Simulation summary

formula & space group & case & method & remark & result & experiment \\
\hline
Hg$_3$SSe$_2$(100) slab & Cmc2$_1$ & 19.2 Å film & N12-SX & - & calculated bandgap 0.74 eV & - \\
Zr$_6$CuSb$_2$ (zirconium copper antimonide) & P$\bar{6}$2m & - & r2SCAN+SOC & - & density of states within about 0.4 eV of the Fermi energy 0.759 states/eV per atom & - \\
Ti2Ni2Sn & P42/mnm & (100) surface, 6.7 Å film & r²SCAN & - & E$_{vac}$ − E$_F$ 3.93 eV & - \\
HfSe$_3$ (hafnium triselenide) & P2$_1$/m & - & rVV10 & - & crystallographic density D$_x$ 7.067 g/cm3; average nearest-neighbor distance 2.588 Å; a-axis lattice constant 5.475 Å; b 3.773 Å; unit-cell edge length c 9.525 Å; interaxial angle β in the conventional cell 97.21 degrees & a = 5.379 Å (295 K, powder X-ray diffraction, on the paper's own axes) \\
ClCuSe$_2$ & P2$_1$/c & - & r2SCAN+D3(BJ)-ATM & - & electron effective mass m* 0.83 m_e & - \\
Hf4C2AsSe & P-6m2 & (11-20) surface, 8.5 Å film & HSE & doubtful: it includes the strain energy of another functional's geometry & γ$_{surf}$ 2.23 J/m² & - \\
TiMoC2 & R-3m & Pb substituting for Mo, 1 in 7 & rMS-RPBEl & doubtful: it includes the strain energy of another functional's geometry & substitutional energy 6.83 eV & - \\
LiErNiSn & F-43m & - & GGA-PBEsol & - & volume 16.8 Å³ per atom & - \\